Simulation summary

| formula | space group | system | functional | V/N [Å3/atom] | experiment |
|---|---|---|---|---|---|
| Cd4PbS5 | R3m, no. 160 | - | PET-OMat-S (machine-learned potential) | 27.9 | - |
| Zn2Ni4Ti3Hf3 | I4/mmm, no. 139 | I4/mmm-type order, 100% pairs of dissimilar atoms | PET-OMat-S (machine-learned potential) | 15.5 | - |
| tetragonal cesium lead bromide | - | -3% [001] uniaxial strain | PBEsol | 38.8 | unstrained CsPbBr3 (Pnma): volume 39.83 Å³/atom (diffraction) |
| AuFeZr2 | Pmc21, no. 26 | - | PBEsol | 17.9 | - |
| NiPd5 | P-62m, no. 189 | - | EAM (force field) | 14.3 | - |
| CuAuO | P21/m, no. 11 | - | PBEsol | 14.7 | - |
| Au5Mo | P2/m, no. 10 | (001) in-plane biaxial strain of +1.6% | SevenNet-l3i5 (machine-learned potential) | 18.0 | - |
| Ge2H4O2SSe | Pc, no. 7 | - | r2SCAN+D3(BJ)-ATM | 14.5 | - |
| Ga5Co4Rh | P4/mmm, no. 123 | -1% [001] uniaxial strain | SevenNet-l3i5 (machine-learned potential) | 12.4 | - |
| Pd2CaSrO6 | Amm2, no. 38 | -1.6% [010] uniaxial strain | MACE-MPA-0 (machine-learned potential) | 12.1 | - |
| BiZrSr2O6 | P21/c, no. 14 | +1.5% [010] uniaxial strain | r2SCAN | 14.9 | - |
| TaLu6O12 | R-3, no. 148 | (0001) in-plane biaxial strain of -2% | PBEsol | 12.3 | - |